crystal; symmetry; method; computed band gap [eV]; expt.
rhombohedral NbS2; R-3m; r2SCAN+rVV10; 0.00; NbS2 (P63/mmc): band gap = 0 eV (a metal, no gap)